| Compound | Space group | Case | measured | Theory | Atomic volume [Å³ per atom] |
|---|---|---|---|---|---|
| AlAsGaN | P3m1 | - | - | r²SCAN | 17 |
| AlNb$_{3}$Ru$_{2}$ | P4/mmm | - | - | LDA | 16 |
| GeSiC2 | P-6m2 | -2% uniaxial strain along [1-100] | - | PBE+D3(BJ) | 14 |
| face-centered cubic Pt | - | uniaxial strain ∥ [110]: +3% | unstrained Pt (Fm-3m): volume = 15.08 Å³/atom (diffraction) | LDA | 15 |
| rock-salt RbH | Fm-3m | - | volume = 27.50 Å³/atom (diffraction) | revPBE+D3(BJ) | 27 |
| chalcopyrite CuTlS2 | I-42d | - | volume = 21.87 Å³/atom (diffraction) | GGA-PBEsol | 22 |
| luzonite-type In$_{0.25}$Ga$_{0.75}$P | - | - | - | PET-OMAD-S (machine-learned potential) | 21 |
| zinc-blende BeS | - | uniaxial strain ∥ [111]: +1.5% | - | GGA-PBE | 15 |
| omega-phase Ti | - | - | Ti (P63/mmc): volume = 17.64 Å³/atom (diffraction) | r²SCAN | 17 |
| clausthalite (PbSe) | - | - | volume = 28.67 Å³/atom (298 K, diffraction) | GGA-PBEsol | 28 |
| Pb$_{3}$Se$_{2}$Te | P$\bar{3}$m1 | - | - | PET-OMAD-S (machine-learned potential) | 30 |
| GaGeHSr | P3m1 | under biaxial strain of +1% in the (0001) plane | - | GGA-PBEsol | 19 |